We ran PBE+D3(BJ) on SiAsCl (Ima2) (at 1 GPa) and found that its maximum first-shell Cl–neighbour separation r_max is 2.348 Å and its relative volume variation is -6.873 %.
We ran DFT (PBE) on BiTe (No. 225) (+0.5% biaxial strain parallel to (110)) and found that its density is 8.104 g/cm3, its mean distance to the closest neighbouring atom is 3.248 Å, its shortest Bi–neighbor distance in the first coordination shell is 3.248 Å, its maximum first-shell Bi–neighbour separation r_max is 3.269 Å and its (110) out-of-plane strain is -0.782 %. When unstrained BiTe (tsumoite, hexagonal, P-3m1) is measured, the density is 8.16 g/cm³.
We ran DFT (PBEsol) on PbSnS₂ (No. 25) and found that its average volume per atom is 24.9 Å^3/atom.
We ran DFT (PBE) on KPtS₆I (No. 149) ((101̄0) biaxial strain, ε_∥ = +1.5%, ε_⊥ = 0) (remark: doubtful: the gap is so narrow that the bands may be crossed or inverted) and found that its calculated E_gap is 0.09 eV.
We ran DFT (PBEsol) on InGaAlP₃ (No. 156) ((0001) biaxial strain, ε_∥ = +2%, ε_⊥ = 0) and found that its electron effective mass m* is 0.11 mₑ.
We ran DFT (PBEsol) on YSbTeSe (No. 160) (lattice fixed to that of YBiTeSe) and found that its mean distance to the closest neighbouring atom is 2.944 Å and its ⟨d⟩ from the Sb site to its 3 NNs is 2.804 Å.
We ran DFT (PBE) on fluorite-type CoSi2 (Fm-3m) and found that its average volume per atom is 12.9 Å^3/atom. Measurements on CoSi2 (Fm-3m) find a volume of 12.87 Å³/atom (diffraction).
We ran PET-OMAD-S (machine-learned potential) on Ta₄BC (No. 97) and found that its bulk modulus K is 258 GPa.
We ran GFN1-xTB (tight binding) on ZrTi₃O₈ (No. 115) (-2.4% biaxial strain parallel to (110)) and found that its calculated direct band gap is 1.528 eV.
We ran MACE-MPA-0 (machine-learned potential) on Hf₃ZrO₈ (No. 121) (-1% uniaxial deformation along [001]) and found that its average volume per atom is 11.3 Å^3/atom.
We ran DFT (PBE) on GeSi₅C₆ (No. 156) and found that its calculated E_gap is 1.67 eV.
We ran DFT (PBE) on WSe₃ (No. 113) and found that its ΔH_f is -0.02 eV per atom.
We ran DFT (PBE) on ZrWN2 (P-6) (-1% biaxial strain in the (10-10) plane) and found that its mean density of states in a window of roughly ±0.4 eV centred on E_F is 0.160 states/eV per atom, its strain energy per atom is 4.183 meV per atom and its average in-plane stress (tensile positive) is -5.575 GPa.
When Lu2LaAlO6 (I4/m) is calculated with r2SCAN+rVV10 (remark: doubtful), the m_h* (harmonic average over directions) is 1.548 mₑ.
We ran DFT (PBE) on MoFe₆Co (No. 187) and found that its mean density of states in a window of roughly ±0.2 eV centred on E_F is 1.157 states/eV per atom.
When Zn₂SnGeO₆ (No. 146) (+1.6% biaxial strain parallel to (101̄0)) is calculated with DFT (PBEsol), the strain energy per atom is 5.037 meV per atom and the average in-plane stress (tensile positive) is 5.006 GPa.
When Ga₅P₂As₂Sb (No. 44) is calculated with GFN1-xTB (tight binding) (remark: without LO-TO splitting), the maximum zone-center phonon frequency (no LO-TO splitting) is 313 cm⁻¹.
When K₂LiSb (No. 63) is calculated with PET-OMAD-S (machine-learned potential), the lowest ω_opt(Γ) (< 0 if imaginary) is 58.29 cm⁻¹.
We ran DFT (PBEsol) on ZrTa₂TiSi₄ (No. 25) and found that its density is 8.155 g/cm3, its mean distance to the closest neighbouring atom is 2.591 Å, its a is 3.633 Å, its b lattice parameter is 7.503 Å, its unit cell dimension c is 4.582 Å and its average first-shell bond length around the Ta site is 2.788 Å.
We ran DFT (PBEsol) on ScGaO₃ (No. 161) and found that its average volume per atom is 10.6 Å^3/atom.
We ran WC on β-Si3N4 (P63/m) and found that its electron effective mass m* is 0.49 mₑ. When Si3N4 (amorphous) is measured, the electron mass is 0.5 m_e (film, approximate value).
When Fe2Pb3O8 (C2) is calculated with DFT (r2SCAN), the magnetic moment is 0.63 μB per atom.
When ilmenite TiFeO₃ is calculated with PBE+U, the a is 5.172 Å and the unit cell dimension c is 14.10 Å. In the lab, it shows a = 5.093, c = 14.055 Å (ilmenite, 298 K, X-ray diffraction).
We ran DFT (LDA) on ZrW2TiSi4 (Pmm2) (remark: doubtful: it includes the strain energy of another functional's geometry) and found that its ΔH_f is -0.31 eV per atom.